Calculated properties

At the optB86b-vdW level, VAu2 (Cmcm) shows a formation energy of -0.04 eV per atom.

According to DFT (LDA), RbClO3 (R3m) has a volume of 15.5 Å³ per atom. In the lab, RbClO3 (R3m) shows a volume of 17.51 Å³/atom (diffraction).

At the r2SCAN, Reuss's bound, as under hydrostatic pressure level, gillespite (BaFeSi4O10) shows a bulk modulus of 83 GPa. When BaFeSi4O10 (P4/ncc) is measured, the bulk modulus is 62 GPa (gillespite I (tetragonal), single crystal, isothermal, static compression).

At the MS2 level, wurtzite BeO (P63mc) shows an isotropic shear modulus of 166 GPa, an isotropic Young's modulus of 399 GPa, an isotropic Poisson's ratio of 0.205, an elastic constant C11 of 461 GPa, an elastic constant C12 of 124 GPa and an elastic constant C13 of 89.2 GPa. Experiment gives BeO (P63mc) a shear modulus of 161.8 GPa (bromellite, ultrasonic), a Young's modulus of 310 GPa (ceramic), a Poisson's ratio of 0.201 (isotropic average of measured elastic constants), a C11 of 470 GPa (bromellite, 298 K), a C12 of 126.5 GPa (bromellite, single crystal) and a C13 of 88.48 GPa (single crystal).

At the revPBE level, K2EuGeSe5 (P21/c) (remark: it relaxed far from the starting structure) shows a formation energy of -0.99 eV per atom.

At the r2SCANh level, Re2C (P63/mmc) shows a bulk modulus of 441 GPa. Measurements on it find a bulk modulus of 405 GPa (powder XRD under compression).

At the vdW-DF3-opt2 level, RbBO2 (R-3c) shows a lattice constant a of 13.188 Å and a lattice constant c of 7.550 Å. Experiment gives RbBO2 (R-3c) a = 13.21, c = 7.78 Å.

At the PBE0 level, CsInCl3 (I4/m) shows a calculated least direct gap of 3.81 eV. When it is measured, the optical gap is 3.0 eV (charge-ordered distorted double perovskite, 300 K, optical absorbance).